First-principles data

Task: estimate the HSEsol+SOC result for rhombohedral MgSnAsSb [R3m].
Answer: calculated energy band gap 0.40 eV

Q: What does DFT (PBEsol) give for triclinic Li<sub>6</sub>Br<sub>2</sub>ICl<sub>3</sub> [P1]?
A: The formation energy is -1.70 eV/atom.

Task: estimate the r2SCAN meta-GGA result for LiYS2 [I41/amd] (-0.8% biaxial strain in the (001) plane).
Answer: strain energy per atom 1.443 meV per atom and mean biaxial stress (tension positive) -1.425 GPa

Q: What does r2SCAN meta-GGA give for tetragonal BaAuSiGe<sub>2</sub> [I4mm]?
A: The volume is 21.9 Å³ per atom.

Experiment gives BAs (F-43m) a volume of 13.63 Å³/atom (diffraction).
Q: What does DFT-LDA give for BAs [Fm-3m]?
A: The volume is 11.8 Å³ per atom.

Task: estimate the PET-MAD-S 1.6 (machine-learned potential) result for tetragonal CuGa<sub>2</sub>AsSe<sub>2</sub> [I-4m2].
Answer: volume 22.3 Å³ per atom

Q: What does r2SCAN meta-GGA give for rhombohedral K<sub>2</sub>TlAsF<sub>6</sub> [R3]?
A: The direction-averaged hole mass m<sub>h</sub> (harmonic mean) is 1.669 m_0.

Task: estimate the DFT (PBEsol) result for rhombohedral Sc<sub>3</sub>S<sub>2</sub> [R-3m] (shear strain of +6.75% between the [11-20] and [0001] directions).
Answer: calculated energy band gap 0.00 eV